{"formula": "Cd4P2I3", "sg": "Pbca, no. 61", "xc": "RPBE", "lattice constant a [angstrom]": 13.012, "unit cell dimension b [angstrom]": 13.515, "c lattice constant [angstrom]": 13.158, "experimental value": "a = 12.654, b = 12.89, c = 12.725 Å (diffraction, on the paper's own axes)"}